NaBr [P6$_{3}$/mmc], initial structure: wurtzite
functional: PBE
calculated energy band gap: 3.99 eV
lab value: NaBr (Fm-3m): band gap 7.7 eV (single crystal)

tetragonal SrHfO$_{3}$ [I4/mcm], ε_[100] = +0.75%, uniaxial
functional: HSE06@PBE
calculated energy band gap: 5.79 eV
lab value: unstrained SrHfO3 (cubic perovskite, Pm-3m): band gap 6.1 eV

HfW3Mo2N6 [P-3m1], -2% biaxial strain in the (0001) plane
functional: PBEsol
calculated energy band gap: 0.00 eV

ordered Hf$_{0.5}$Ti$_{0.5}$Se$_{2}$ [Cmmm], ε_[100] = +4.5%, uniaxial
functional: LAK
remark: doubtful: the gap is so narrow that the bands may be crossed or inverted
calculated energy band gap: 0.13 eV

Sc$_{2}$GaN$_{3}$ [P-3m1], ε_[11-20] = -1.6%, uniaxial
functional: TASK
calculated energy band gap: 1.55 eV

coesite (SiO$_{2}$)
functional: LDA
calculated energy band gap: 5.64 eV
lab value: SiO2 (α-quartz, P3121): band gap 8.9 eV

ordered MoSe$_{1.5}$Te$_{0.5}$ [P3m1], P3m1 site ordering, fraction of unlike pairs = 24%
functional: HSE06@PBE
calculated energy band gap: 1.13 eV
lab value: MoSe1.5Te0.5 (alloy, P63/mmc): optical gap 1.42 eV (1 layer, photoluminescence peak)

Ba2Hf2N3H3 [P-4m2], on the lattice of Ba2Hf2N3F3
functional: HSE06@PBE
calculated energy band gap: 2.47 eV

β-Si$_{3}$N$_{4}$, initial structure: P63
functional: HSE06
calculated energy band gap: 5.71 eV
lab value: Si3N4 (amorphous): band gap 5.0 eV (stoichiometric)

cubic SrZrO$_{3}$, P = 5 GPa, initial structure Pm-3m
functional: GW (G0W0@LDA)
calculated energy band gap: 5.27 eV

CdSnNSb [P3m1]
functional: HSEsol
calculated energy band gap: 0.00 eV

HfSnO4 [P2/c], -3.6% biaxial strain in the (010) plane
functional: PBE
calculated energy band gap: 3.29 eV

ZrO$_{2}$ [Pbcn]
functional: GLLB-SC
calculated energy band gap: 7.57 eV
lab value: ZrO2 (phase not stated): band gap 5.8 eV (gate oxide)

CaSSe4 [Pmn21]
functional: PBE0
calculated energy band gap: 1.89 eV

La$_{2}$ScFeO$_{6}$ [P4/mmm], external pressure of 3 GPa
functional: PBE
calculated energy band gap: 0.00 eV

xifengite (Fe$_{5}$Si$_{3}$), +2% isotropic strain within the (0001) plane
functional: RPBE
calculated energy band gap: 0.00 eV
lab value: unstrained Fe5Si3 (P63/mcm): band gap 0 eV (metallic, no gap)

Ba$_{3}$Ti$_{2}$SnO$_{9}$ [Amm2]
functional: LDA+U
calculated energy band gap: 2.49 eV

MoS2, sheet
functional: HSE06@PBE
calculated energy band gap: 2.33 eV

Sc5GaN6 [P3m1], on the lattice of In5GaN6
functional: r2SCAN
calculated energy band gap: 2.55 eV

CdHg$_{2}$Zn$_{3}$Te$_{6}$ [Cm]
functional: HSE06@PBE
calculated energy band gap: 1.12 eV

SbBN$_{2}$ [Pmmn]
functional: r2SCAN+rVV10
calculated energy band gap: 0.00 eV

Sr$_{3}$HfTi$_{2}$O$_{9}$ [P4/mmm], +1.6% biaxial strain in (110), no Poisson relaxation
functional: HSE06
calculated energy band gap: 3.13 eV

PbFBr [P4/nmm], on the lattice of PbFCl
functional: HSE06@PBE
calculated energy band gap: 3.40 eV

TiSiC$_{2}$ [P3m1]
functional: PBE0
calculated energy band gap: 2.34 eV